Calculated properties

[GGA-PBE] barium titanium sulfide (BaTiS₃) (Cmc2₁): cell volume per atom = 23.4 Å³ per atom; vs experimental value: BaTiS3 (P63/mmc): volume = 22.92 Å³/atom (diffraction)
[r2SCAN meta-GGA] FeAg₂GeSe₄ (Pc): cell volume per atom = 24.9 Å³ per atom
[r2SCAN+U] MnLi₂F₄ (Fd-3m): cell volume per atom = 10.7 Å³ per atom
[GGA-PBE] lithium fluoride (LiF) (Pm-3n), ISPIN = 1: cell volume per atom = 12.7 Å³ per atom; vs experimental value: LiF (Fm-3m): volume = 8.17 Å³/atom (diffraction)
[r2SCAN meta-GGA] GaRh₃Ce₂ (R-3m): cell volume per atom = 18.1 Å³ per atom
[r2SCAN meta-GGA] strontium azide (Sr(N₃)₂) (I4/mmm): cell volume per atom = 15.8 Å³ per atom
[r2SCAN+rVV10] Cu₂YNaO₄ (P2₁/m): cell volume per atom = 12.2 Å³ per atom
[GGA-PBE] Al₂NiScLi₂ (Cmcm): cell volume per atom = 17.6 Å³ per atom
[r2SCAN+rVV10] BiCaCs (P4/nmm): cell volume per atom = 44.4 Å³ per atom
[r2SCAN+rVV10] EuAg₂TlTe₄ (P4mm): cell volume per atom = 28.6 Å³ per atom
[r2SCAN meta-GGA] PdMnLaSi₂ (I-4m2): cell volume per atom = 18.4 Å³ per atom
[GGA-PBE] SnNb3S6 (P6322): cell volume per atom = 21.6 Å³ per atom